Crystal	Symmetry	System	Method	Remark	Result	measured
YAu2In	-	slab cut parallel to the (110) plane, about 7 Å thick, with Cu for the outermost Au	HISS	-	work function φ 3.7 eV	-
W2IrRh5	Amm2, no. 38	-	WC	-	electronic DOS in a window of about ±0.4 eV centered on the Fermi energy 0.690 states/eV per atom	-
CdHg4Se4Te	I-4m2, no. 119	-	r²SCAN	-	average volume per atom 31 A^3/atom	-
Ga4Al3N7	Cm, no. 8	neutral vacant Ga site (Va_Ga) (site 4 of 4), 28-atom cell, from the pure elements	PET-OMat-S (machine-learned potential)	-	E_form 7.2 eV	-
Y3AuZn2	P-3m1, no. 164	(11-20) surface, 12.5 Å film	r²SCAN	-	⟨dNN⟩ 2.990 angstrom; slab thickness between the outermost nuclei 10.11 angstrom; smallest interatomic separation 2.882 angstrom	-
CuO	P4_2/mmc, no. 131	Si-on-O substitution (Si_O), 1 in 16	r²SCAN+rVV10	-	energy of substitution 3.1 eV	-
β-BaV2P4O14	-	Ti-on-vanadium substitution (Ti_V), 1 in 4	GGA-PBEsol	-	energy of substitution -2.0 eV	-
CoNi3Cu2	P3m1, no. 156	(11-20) surface, 3.7 Å film	HISS	-	electronic DOS in a window of about ±0.2 eV centered on the Fermi energy 0.160 states/eV per atom; spin polarization near the Fermi level 18.28 %; largest on-site spin moment 2.399 Bohr magnetons	-
WPt12	Im-3, no. 204	neutral vacant Pt site (Va_Pt), 26-atom cell	r²SCAN	-	avg. 1NN radial relaxation around the defect (+ outward, − inward) -0.047 angstrom; displacement d_max of the most displaced host atom 0.099 angstrom	-
Pd3ZnO6	Cmmm, no. 65	neutral vacant Pd site (Va_Pd) (4-fold site), 40-atom cell	HSE	doubtful	theoretical largest eigenvalue gap in the neighborhood of the Fermi level 0.557 eV	-
Sc5TiIn6	Immm	-	GGA-PBEsol	without LO-TO splitting	ω_max(Γ) 228 1/cm	-
Nb4SbSe8	F-43m, no. 216	(001) surface, 15.8 Å film	r²SCAN	-	surface energy 0.2 J m⁻²	-
Ta4N5	I4/m, no. 87	C-on-N substitution (C_N) (4-fold site), 1 in 20	r²SCAN	-	energy of substitution 1.5 eV	-
CaAlGaB2O7	R3c	-	SCAN	doubtful: it includes the strain energy of another functional's geometry	E_form -2.9 eV atom⁻¹	-
LuInO3	Pnma, no. 62	-	HSE	-	average volume per atom 13 A^3/atom	-
Ag2FeSnSe4	Pmn2_1, no. 31	Pb-on-Sn substitution (Pb_Sn), 1 in 4	r²SCAN	-	energy of substitution 0.4 eV	-
Li3AcBi2	P-3m1, no. 164	-	HSE	-	theoretical Eg 0.5 eV	-
Cs3GaF6	R-3	(11-20) surface, 6.7 Å film	r²SCAN+SOC	doubtful: it includes the strain energy of another functional's geometry	surface energy 0.2 J m⁻²	-
ilmenite ZnSnO3	-	As-on-Zn substitution (As_Zn), 1 in 8	r²SCAN	-	theoretical largest eigenvalue gap in the neighborhood of the Fermi level 1.679 eV; theoretical E_LUMO − E_HOMO 0.000 eV	undoped ZnSnO3 (R-3): band gap = 3.7 eV (powder, optical absorption)
FeCo3Si4	R3, no. 146	neutral Si antisite on the Fe site (Si_Fe), 32-atom cell, from the pure elements	LDA	doubtful: it includes the strain energy of another functional's geometry	E_form 2.3 eV	-
Sr2Pt3Sn	R-3m	Ba substituting for Sr, 1 in 8	LDA	-	electronic DOS in a window of about ±0.4 eV centered on the Fermi energy 0.456 states/eV per atom	-
MgYTl	P-62m, no. 189	(10-10) surface, 6.5 Å film	vdW-DF-C09	doubtful: it includes the strain energy of another functional's geometry	surface energy 1.5 J m⁻²	-
Ti4NiPt3Ge4	P-43m, no. 215	-	r²SCAN	-	isotropic aggregate VS 2.809 km/s; Debye temperature from elastic wave velocities 364.5 K	-
Mg4La6BC	C2/m	-	GGA-PBEsol	-	excess enthalpy over a mechanical mixture of Cmmm Mg2La3C and Cmmm Mg2La3B 1.079 meV per atom	-